Calculated properties

PBEsol+DMFT gives tetragonal PdNi2Zn3 (#123) a largest lasting moment of a d shell in the paramagnet of 0.051 μB, a largest instantaneous moment of a d shell of 0.890 μB and a mass enhancement of the quasiparticles of 1.204.
r2SCANh predicts that orthorhombic Ca2SiSe4 (#40) has a computed band gap of 3.36 eV.
DFT (PBEsol) predicts that triclinic Be3ZnCd2S4Se2 (#1) has a formation energy of -0.82 eV/atom.
HISS predicts that rhombohedral TaNbV3Al (#160) has a volume of 14.9 Å³/atom.
HSE12 predicts that Al2Cu (C2/c) has a density of states within about 0.2 eV of the Fermi level of 0.265 states/eV per atom.
optB88-vdW predicts that orthorhombic Ca2Rh2Mg (#71) (remark: doubtful: it includes the strain energy of another functional's geometry) has a formation energy of -0.52 eV/atom.
PET-OMAD-S (machine-learned potential) predicts that monoclinic NaAuS2 (#12) has a lowest optical phonon at the zone centre (negative if imaginary) of 93.93 cm⁻¹, a mean lattice thermal conductivity at 300 K of 4.234 W/(m K) and a mean lattice thermal conductivity at 300 K with a single isotope of each element of 4.246 W/(m K).
r2SCAN-L predicts that Mg3HgS4 (Cmmm) has a mean electron effective mass of 0.28 m_e.
r2SCAN meta-GGA gives orthorhombic Ti6Nb3Ni2Pd (#65) a density of 6.960 g/cm³, a mean distance to the nearest neighbour of 2.684 Å, a lattice constant a of 4.434 Å, a lattice constant b of 13.31 Å, a lattice constant c of 6.386 Å and a mean distance from Pd to its 8 nearest neighbours of 2.711 Å.
vdW-DF predicts that AlGaP2O8 (C2) has a volume of 13.9 Å³/atom.
r2SCAN meta-GGA gives trigonal Sr3OS2 (#164) a formation energy of -2.55 eV/atom.
SevenNet-0 (machine-learned potential) gives triclinic NaCuHgGeSSe3 (#1) (with the lattice vectors of NaCuHgSnSSe3) (remark: without LO-TO splitting) a highest zone-center phonon frequency of 317 cm-1.
DFT (PBEsol) gives monoclinic TiTa2W3 (#10) a bulk modulus of 244 GPa.
r2SCAN50 gives tetragonal Mg2SeTe (#123) a computed smallest direct gap of 3.987 eV.
r2SCAN meta-GGA predicts that Zr3Ga (Pm-3m) has an electrons' mean free path at 300 K of 4.357 nm.
DFT-LDA gives Cd3AlB8 (P6/mmm) a volume of 10.0 Å³/atom.
r2SCAN meta-GGA predicts that hexagonal NbW4VC6 (#187) has a volume of 10.4 Å³/atom.
HSE06 hybrid DFT gives trigonal MgZn3Te4 (#156) a formation energy of -0.71 eV/atom.
HISS predicts that GaBr2I (C2/m) has a computed band gap of 2.78 eV.
HSE06 hybrid DFT gives orthorhombic CsPSSe2 (#71) (+0.8% [100] uniaxial strain) (remark: without LO-TO splitting) a highest zone-center phonon frequency of 530 cm-1.
r2SCAN meta-GGA predicts that trigonal In2Ga2Sb3As (#156) has a formation energy of -0.20 eV/atom.
r2SCAN meta-GGA gives monoclinic In3Al3P5As (#8) a formation energy of -0.53 eV/atom.
DFT (PBEsol) predicts that orthorhombic ZrNbW2N4 (#25) has a volume of 10.4 Å³/atom.
HSE06+D3 gives rhombohedral Sb2S2Se (#166) (ε_biax = -1.5% in the (0001) plane) a lattice constant a of 3.849 Å, a lattice constant c of 29.13 Å, a density of 5.154 g/cm³, a mean distance to the nearest neighbour of 2.698 Å, a shortest distance from Se to its first shell of neighbours of 2.944 Å and a longest distance from Se to its first shell of neighbours of 2.944 Å.
DFT (PBEsol) predicts that triclinic ZnYScSSe3 (#1) (with the lattice vectors of ZnScInSSe3) has a static dielectric constant of 9.9.
DFT (PBEsol) gives LaAgOSe (P4/nmm) (-2% uniaxial strain along [001]) an energy relative to the unstrained cell of 1.416 meV/atom and a uniaxial stress, positive in tension of -1.170 GPa.
DFT (PBEsol) predicts that rhombohedral Na2HfSeO6 (#148) (remark: without LO-TO splitting) has a highest zone-center phonon frequency of 838 cm-1.
DFT (PBEsol) gives Sc3AlN4 (Cmmm) a volume of 10.5 Å³/atom.
r2SCAN meta-GGA gives monoclinic BeMg2CdTe4 (#8) a mean electron effective mass of 0.18 m_e.
DFT (PBEsol) predicts that monoclinic Zn2Ge2P3Sb (#5) (remark: doubtful) has a mean electron effective mass of 0.09 m_e.
DFT (PBEsol) predicts that monoclinic LaZnHfAs3 (#11) has a formation energy of -0.93 eV/atom.
TM gives 1T-hafnium disulphide (shear strain of +1.2% between the [1-100] and [11-20] directions) a computed band gap of 1.09 eV. Experiment gives unstrained HfS2 (1T layered, P-3m1) a band gap of 2.0 eV.